r2SCAN meta-GGA predicts that C40 NbSi₂ (remark: doubtful: it includes the strain energy of another functional's geometry) has an E_f of -0.53 eV per atom. In experiments on it, the formation enthalpy is -138.1 kJ/mol, or -0.4771 eV/atom (hexagonal, 298 K).

DFT (PBEsol) gives Ga₄P₃As in No. 115 an E_f of -0.38 eV per atom.

DFT (PBEsol) predicts that W₂TaTi in No. 99 has an E_f of -0.02 eV per atom.

MACE-MPA-0 (machine-learned potential) gives ZnCS₃ in No. 167 an E_f of 0.02 eV per atom.

PET-OMat-S (machine-learned potential) gives NbWCSi in No. 25 an E_f of -0.06 eV per atom.

DFT-LDA predicts that In4P3As in I-42m has an E_f of -0.22 eV per atom.

r2SCAN meta-GGA gives C15 HfW2 in Fd-3m an E_f of -0.17 eV per atom.

r2SCAN meta-GGA predicts that A15 Mo₃Si in No. 223 has an E_f of -0.33 eV per atom. Experiment gives it a formation enthalpy of -0.3016 eV/atom (298 K, Knudsen effusion).